Calculations on the Te 3d5/2 core level of BaTeS3 (space group Pnma) with HSE06 hybrid DFT yield a BE relative to the VBM of 570.88 eV. Calculations on half-Heusler ZrRhSb with r2SCAN meta-GGA yield an avg. on-site spring constant k of Zr of 185 N/m, an avg. on-site spring constant k of Rh of 177 N/m and an avg. on-site spring constant k of Sb of 177 N/m. Calculations on Pb$_{7}$Br$_{2}$F$_{12}$ (space group P$\bar{6}$) with r2SCAN meta-GGA yield a maximum electronic contribution to the Pockels coefficient of 0.13 pm/V. With r2SCAN+rVV10, we obtain for Cs$_{2}$AgTaS$_{4}$ (space group Fddd) an atomic volume of 32 Å³ per atom. In the lab, it shows a volume of 32.40 Å³/atom (diffraction). With r2SCAN and r2SCAN+rVV10, we obtain for K6CdTe4 (space group P63mc) a total (electronic + ionic) dielectric constant of 7. Calculations on Ca$_{2}$Pd$_{3}$O$_{8}$ (space group R$\bar{3}$m) with r2SCAN meta-GGA yield a phonon free energy F$_{ph}$(50 K) of 71 meV/atom, a phonon free energy F$_{ph}$(100 K) of 70 meV/atom, a phonon free energy F$_{ph}$(200 K) of 64 meV/atom, a phonon free energy F$_{ph}$(298 K) of 50 meV/atom, a phonon free energy F$_{ph}$(600 K) of -26 meV/atom and a phonon free energy F$_{ph}$(1000 K) of -183 meV/atom. With r2SCAN+SOC, we obtain for LaBi5O9 (space group Cm) (remark: The undoped crystal's own electrons and holes change the coefficient by 10 μV/K or more up to 10¹⁸ per cm³ at 900 K, and the second set's often at heavier doping and lower temperature too. Those values hang on the gap, and on giving electrons and holes the same relaxation time. r2SCAN usually makes a gap too narrow. HSE06 gives these bands a gap of 2.06 eV) a Seebeck coefficient S (undoped, DOS scattering, 900 K) of -750 uV/K. Calculations on Ag$_{2}$VO$_{2}$(AsO$_{4}$) (space group P$\bar{1}$) with r2SCAN+SOC (remark: The undoped crystal's own electrons and holes change the coefficient by 10 μV/K or more up to 10¹⁸ per cm³ at 900 K, and the second set's often at heavier doping and lower temperature too. Those values hang on the gap, and on giving electrons and holes the same relaxation time. r2SCAN usually makes a gap too narrow. HSE06 gives these bands a gap of 2.88 eV; The holes are so heavy that they may hop rather than move in bands, which the calculation assumes) yield an intrinsic charge-carrier density (n$_{i}$, 900 K) of 4.6e+16 per cm³. With r2SCAN+rVV10 and r2SCAN, we obtain for PbS$_{2}$ (space group Pa$\bar{3}$) a wavenumber of the most intense infrared band of 120 1/cm, an infrared intensity I$_{IR}$ of the strongest IR-active phonon of 869 km/mol, a sum of IR intensities of 919 km/mol and a highest LO frequency of the IR-active modes of 189 1/cm. With r2SCAN+rVV10, we obtain for AgAlTeS (space group I2$_{1}$2$_{1}$2$_{1}$) (remark: has imaginary modes) a maximum imaginary frequency in the phonon spectrum (given as negative) of -12 1/cm, a high-frequency edge of the phonon DOS of 455 1/cm and a highest zone-center longitudinal optical phonon frequency of 455 1/cm. With r2SCAN meta-GGA, we obtain for ordered Fe$_{3}$Ge$_{0.5}$Si$_{0.5}$ (space group P4/mmm) an average Fe vibrational frequency ω$_{av}$ of 211 1/cm, an average Ge vibrational frequency ω$_{av}$ of 183 1/cm and an average Si vibrational frequency ω$_{av}$ of 287 1/cm. Calculations on Ca$_{2}$GeBr$_{6}$ (space group P$\bar{3}$1m) with r2SCAN+rVV10 yield a phonon free energy F$_{ph}$(50 K) of 20 meV/atom, a phonon free energy F$_{ph}$(100 K) of 13 meV/atom, a phonon free energy F$_{ph}$(200 K) of -15 meV/atom, a phonon free energy F$_{ph}$(298 K) of -55 meV/atom, a phonon free energy F$_{ph}$(600 K) of -221 meV/atom and a phonon free energy F$_{ph}$(1000 K) of -501 meV/atom.